First-principles data

Task: estimate the r²SCAN result for SnGe2Si (space group P-4m2).
Answer: G 47 GPa and E 114 GPa

Task: estimate the r2SCAN, with independent particles result for In3Ca7N2 (space group Cmmm).
Answer: imaginary refractive index k of the film at 193 nm 1.35, index of refraction of the film at 193 nm 0.90 and film thickness required to reach an optical density of 3 at 193 nm 84 nm

Q: What does r2SCAN, from the optical spectrum give for InZr3 (space group Pm-3m)?
A: The plasma frequency of the conduction electrons is 3.78 eV.

Q: What does r2SCAN+rVV10 give for AgAlTe2 (space group I-42d)?
A: The mean linear thermal expansion coefficient at room temperature within the full quasi-harmonic approximation (r2SCAN) is 7.0 ppm/°C, the degree of cancellation of the positive thermal expansivity contribution by negative-γ phonon modes at room temperature (r2SCAN meta-GGA) is 30 %, the minimum eigenvalue of the thermal expansion tensor at room temperature calculated with r2SCAN is -1.9 ppm/°C and the largest principal thermal expansion coefficient at room temperature calculated with r2SCAN is 10.9 ppm/°C.

Q: What does r²SCAN give for Pr6P5 (space group C2/m) (remark: 4f moments left out; the magnetic order is undecided)?
A: The total magnetic moment per atom is 0.1 μB per atom.

Q: What does r2SCAN+DMFT at 600 K with a fixed double counting give for Mn5Ge3 (space group P63/mcm)?
A: The visible light transmittance of a 10 nm metal film (DMFT) is 28 %, the PM-phase bandgap E_g in the DMFT calculation of optical spectra is 0.0 eV, the conductivity spectral weight from 0 to 0.5 eV in DMFT, normalised to its band-theory value is 85 %, the optical absorption coefficient α at λ = 5000 nm (DMFT) is 22.0 per μm, the reflectivity at 5000 nm (DMFT) is 80 % and the α_sol (flat surface, DMFT) is 48.4 %.
When it is measured, the band gap is 0 eV (metallic, no gap).

Task: estimate the r²SCAN result for Sn3Sr5 (space group I4/mcm).
Answer: V/N 38 Å3/atom
Experiment gives it a volume of 36.60 Å³/atom (diffraction).

Task: estimate the r²SCAN result for the PtZr2Si2(20-1) surface (space group C2/m).
Answer: E_vac − E_F 3.3 eV

Q: What does Boltzmann equation in the hybrid HSE06, with Be's mass set to 112.4 give for chalcopyrite BeGeP2 (temperature: 300, mass of: Be, mass: 112.4)?
A: The wave-like tunneling fraction of κ_L at room temperature from the HSE06 Boltzmann transport equation with one element's atomic mass altered is 0.30 %, the HSE06-BTE ratio of four-phonon to total scattering for heat-conducting modes at room temperature, with the mass of one atomic species altered is 6.6 %, the Λ_50% of κ_L accumulation (300 K, BTE, HSE06, one element's mass changed) is 343.5 nm, the a-axis phonon thermal conductivity κ_ph at room temperature from HSE06 Boltzmann transport with one element's mass artificially changed is 47.23 W/(m·K), the BTE-calculated LTC along the b axis at room temperature using the HSE06 hybrid functional with one element assigned a different mass is 47.23 W/(m·K) and the lattice thermal conductivity along the c axis at room temperature (BTE, HSE06) with the atomic mass of one element altered is 46.56 W/(m·K).

Task: estimate the r2SCAN+rVV10, from the optical spectrum result for Sn5SbTe4 (space group I4/m) (wavelength: 633, thickness: 10).
Answer: plasma frequency of the conduction electrons 3.94 eV

Task: estimate the r²SCAN result for the VNbO5(010) surface (space group Cc).
Answer: surface energy per unit area 0.9 J m⁻²

Q: What does r²SCAN give for Sc3TlN2 (space group P6_3/mmc)?
A: The G is 90 GPa and the E is 219 GPa.

Task: estimate the r²SCAN result for the HgY2O4(201) surface (space group C2/m).
Answer: surface energy per unit area 0.7 J m⁻²

Q: What does r²SCAN give for Ti7ZrN8 (space group Fm-3m)?
A: The incompressibility is 290 GPa.

Task: estimate the Boltzmann equation in r2SCAN result for Ta4Ba5O15 (space group P-3m1).
Answer: Wigner coherence term as a fraction of the total lattice thermal conductivity at room temperature (r2SCAN, Boltzmann transport) 13.34 %, κ_L anisotropy (max/min) at room temperature from the r²SCAN phonon BTE 1.64, r2SCAN BTE phonon thermal conductivity κ_ph in the direction of poorest heat conduction at room temperature 2.36 W/(m·K), mean phonon Γ/ω at room temperature (r2SCAN BTE) 1.93 % and isotropic average of the lattice thermal conductivity at room temperature at the r2SCAN level 3.37 W/(m·K)

Task: estimate the HSE06, on the structure from r2SCANh, of the electrons alone, at long wavelengths result for W3BaO10 (space group P2_1/c).
Answer: HSE06 refractive index 1.952 and Δn (HSE06) 0.150

Q: What does an independent-particle absorption spectrum (r2SCAN, shifted to HSE06's gap) give for LiNbO3-type ZnSnO3 (space group R3c)?
A: The computed blueshift of the optical absorption onset from the electronic band gap is 0.58 eV, the 589 nm birefringence is 0.034 and the real part of the complex refractive index at 589 nm is 2.02.

Q: What does r2SCAN+U give for BeCr2O4 (space group Pnma)?
A: The MFP above which phonons contribute half of κ_L at room temperature from the Boltzmann transport equation with r²SCAN+U is 139.7 nm and the four-phonon scattering fraction for heat-carrying modes at room temperature from the Boltzmann transport equation with r2SCAN+U is 1.0 %.

Q: What does r2SCAN+rVV10 give for the GaIn7P8(311) surface (space group F-43m)?
A: The surface energy per unit area is 1.0 J m⁻².

Task: estimate the G₀W₀@r2SCAN result for Ru6ScP4 (space group P-6m2).
Answer: hot-electron lifetime at 2 eV (G0W0) 10.4 fs, hot-electron inelastic mean free path at 2 eV calculated with G0W0 1.4 nm, hot-electron inelastic mean free path at 5 eV calculated with G0W0 0.6 nm, quasihole lifetime at 2 eV from one-shot GW 4.3 fs and hole λ_inel (2 eV, G₀W₀) 0.7 nm

Q: What does r²SCAN give for Ba2Ge3O8 (space group C2/m)?
A: The mass per unit volume is 5.76 g/cc, the decomposition energy (negative if stable) is 114 meV per atom and the E_coh is 5.20 eV atom⁻¹.

Q: What does r²SCAN give for Y5AsS4 (space group I4/m)?
A: The total magnetic moment per atom is 0.0 μB per atom.

Q: What does r²SCAN give for CuPt-ordered Ga2AsP (space group R3m)?
A: The lattice thermal conductivity along the most conductive direction at room temperature (BTE, r2SCAN) is 43.44 W/(m·K).

Q: What does r2SCAN+rVV10 give for Co3Ca2As4 (space group P-4m2)?
A: The V/N is 17 Å3/atom.

Q: What does r²SCAN give for Ga16Co3Gd4 (space group P4/mmm)?
A: The total magnetic moment per atom is 0.0 μB per atom.

Q: What does r2SCAN+rVV10 give for Cu2RhZr (space group I4/mmm)?
A: The charge-current spin polarization P_j (majority spin positive) is 0.00 %, the square root of the Fermi-surface average of v_F² is 6.05 10⁵ m/s, the lowest intraband plasma frequency over all polarization directions is 3.83 eV, the product of bulk resistivity and electron mean free path is 15.1 10⁻¹⁶ Ω m², the ρλ figure of merit along the optimum axis is 13.0 10⁻¹⁶ Ω m² and the worst-axis ρλ product is 22.1 10⁻¹⁶ Ω m².

Q: What does Boltzmann equation in r2SCAN+rVV10 give for ZnCd2Te3 (space group Cc)?
A: The Wigner coherence term as a fraction of the total lattice thermal conductivity at room temperature (r2SCAN, Boltzmann transport) is 3.06 %, the r2SCAN+rVV10 anisotropy ratio (max/min) of the lattice thermal conductivity at room temperature is 1.12, the lattice thermal conductivity along the least conductive direction at room temperature (dispersion-corrected r2SCAN) is 3.79 W/(m·K), the mode-averaged phonon linewidth normalized by frequency at room temperature in r2SCAN with van der Waals corrections is 1.9 % and the orientation-averaged phonon thermal conductivity at room temperature from r²SCAN Boltzmann transport calculations is 3.95 W/(m·K).

Task: estimate the r2SCAN+rVV10 result for BiSbTeSe2 (space group R3m).
Answer: lowest optical phonon frequency 41 cm-1 and highest Γ-point phonon frequency including LO–TO splitting 188 cm-1

Task: estimate the Boltzmann equation in PET-MAD, on a structure that the potential relaxed and DFT didn't result for ZnGa2O4 (zinc gallate) (space group Fd-3m) (temperature: 300).
Answer: relative weight of the Wigner coherence term in κ_lat at room temperature (BTE with an ML interatomic potential) 3.50 %, proportion of heat-carrying phonon scattering due to 4-phonon interactions at room temperature (Peierls-Boltzmann equation, machine-learning force field) 3.3 %, phonon mean free path at 50% cumulative lattice thermal conductivity at room temperature (BTE, machine-learning potential) 117.7 nm, κ_lat (a axis, 300 K, MLIP-BTE) 21.06 W/(m·K), bb component of the lattice thermal conductivity tensor at room temperature (BTE with MLIP force constants) 21.06 W/(m·K) and phonon thermal conductivity along the c axis at room temperature from the BTE with an ML potential 21.06 W/(m·K)
Experiment gives ZnGa2O4 (Fd-3m) a thermal conductivity of 19.46 W/(m K) (polycrystal, 295 K) and a thermal conductivity of 22.1 W/(m K) (spinel, single crystal, 298 K).

Task: estimate the r²SCAN result for grattarolaite (Fe3O7P) (remark: without scattering by spins).
Answer: κ_L along a at room temperature (BTE, r2SCAN) 4.36 W/(m·K), κ_lat,b (300 K, BTE, r2SCAN) 4.36 W/(m·K), c-axis κ_lat at room temperature from first-principles Boltzmann transport (r²SCAN) 4.40 W/(m·K), r2SCAN-BTE orientationally averaged lattice thermal conductivity at room temperature in the isotopically pure limit 4.38 W/(m·K) and lattice thermal conductivity along the most conductive direction at room temperature (BTE, r2SCAN) 4.40 W/(m·K)

Q: What does r²SCAN give for the zinc blende boron phosphide(110) surface?
A: The ionization energy is 5.7 eV.

Q: What does HSE06, on the structure from r2SCAN+U give for VZn2O4 (space group Imma)?
A: The clamped-ion dielectric permittivity ε(∞) is 4.68.